formula & space group & system & method & remark & result & experimental value \\
\hline
PtSrBa3 & R-3m, rhombohedral & Sr-site La (La(Sr)), on 1 of 7 sublattice sites & vdW-DF-C09 & doubtful: it includes the strain energy of another functional's geometry & substitution energy 0.83 eV & - \\
In4PtSc5 & P4/mmm, tetragonal & (1 0 1) surface plane, film thickness 9.6 Å & r2SCAN meta-GGA & - & mean distance to the nearest neighbour 2.918 Å; distance between the film's outermost nuclei 9.066 Å; shortest distance between two atoms 2.587 Å & - \\
M'-type TaGdO4 & - & (0 1 0) surface plane, film thickness 10.9 Å & PBEsol+SOC & - & surface energy 0.72 J/m2 & - \\
Pt2MoSi3 & Pmc2_1, orthorhombic & - & r2SCAN meta-GGA & - & lattice constant a 3.486 Å; lattice constant b 9.204 Å; lattice constant c 5.503 Å & a = 3.484, b = 9.151, c = 5.482 Å (293 K, diffraction, on the paper's own axes) \\
Mg3Sc2Au2Zn & P-4m2 & neutral Au-on-Sc antisite, 32-atom cell & HSE06 hybrid DFT & - & density of states within about 0.4 eV of the Fermi level 0.397 states/eV per atom & - \\
Zn7NiY2 & P-4m2, tetragonal & neutral Ni on the Zn site (Ni(Zn)) (site 5 of 5), 30-site supercell & r2SCAN meta-GGA & - & density of states within about 0.4 eV of the Fermi level 0.550 states/eV per atom & - \\
Ca3Cu7Zn2 & R-3m & - & DFT (PBEsol) & - & formation energy -0.15 eV/atom & - \\
Rh3ScB4 & P6_3/m, hexagonal & neutral Sc vacancy (V(Sc)), 32-atom supercell, referenced to the pure elements & PET-OMAD-S (machine-learned potential) & - & formation energy 4.17 eV & - \\
Y3Zr2N4 & P-3m1 & neutral Y vacancy (6-fold site), 36-atom cell & r2SCAN+D3(BJ)-ATM & - & density of states within about 0.4 eV of the Fermi level 0.440 states/eV per atom & - \\
SnCs2Br4I2 & I4/mmm, tetragonal & - & HSE06 hybrid DFT & - & volume 41.6 Å³/atom & - \\
Y3Pt2Ni & P4/mmm & - & r2SCAN+rVV10 & - & formation energy -0.95 eV/atom & - \\
Sr2ScO3Cl & P4/nmm & (100) surface, 6.1 Å film & DFT (PBEsol) & - & ionization potential 4.28 eV & - \\
Sn4Rh & Ccce, orthorhombic & - & MS-PBEl & doubtful: it includes the strain energy of another functional's geometry & formation energy -0.32 eV/atom & - \\
Hf4CN3 & C2/m, monoclinic & neutral C vacancy (V(C)), 48-site supercell & DFT (PBEsol) & - & density of states within about 0.4 eV of the Fermi level 0.277 states/eV per atom & - \\
Sn3Te & P4/mmm, tetragonal & Sn-site Sb (Sb(Sn)) (next to 4 Sn and 2 Te), on 1 of 24 sublattice sites & optPBE-vdW & - & density of states within about 0.4 eV of the Fermi level 0.454 states/eV per atom & - \\
RbC & Pnma, orthorhombic & (0 1 0) surface plane, film thickness 9.4 Å & DFT (PBEsol) & - & surface energy 0.25 J/m2 & - \\
L12 Pd3Fe & Pm-3m, cubic & Pd-site Ca (Ca(Pd)), on 1 of 24 sublattice sites & r2SCAN meta-GGA & - & substitution energy 0.06 eV & - \\
Sr2Pd4As3 & I-4m2 & (100) surface, 6.4 Å film & HSE06 hybrid DFT & - & calculated band gap 0.00 eV & - \\
TaHfS2Se2 & P2/m, monoclinic & - & HSE06+D3(BJ) & - & calculated band gap 0.00 eV & - \\
RuRb2Cl4Br2 & I4/mmm, tetragonal & (1 0 0) surface plane, film thickness 3.6 Å & HSE06 hybrid DFT & - & calculated band gap 1.90 eV & - \\
Rh4Ir & R-3m, rhombohedral & - & r2SCAN+rVV10 & - & density of states within about 0.4 eV of the Fermi level 1.224 states/eV per atom & - \\
WGe2 & I4/mmm, tetragonal & - & HSE06 hybrid DFT & - & density of states within about 0.4 eV of the Fermi level 0.159 states/eV per atom & - \\
CuIrCa2N & P4/mmm, tetragonal & neutral Ca vacancy (V(Ca)), 30-site supercell & HSE06 hybrid DFT & - & density of states within about 0.4 eV of the Fermi level 0.309 states/eV per atom & - \\
Al3Ga3PAs5 & Pm, monoclinic & neutral Ga vacancy (V(Ga)) (next to 3 As and 1 P), 24-atom supercell, referenced to the pure elements & LAK & doubtful: it includes the strain energy of another functional's geometry & formation energy 4.05 eV & - \\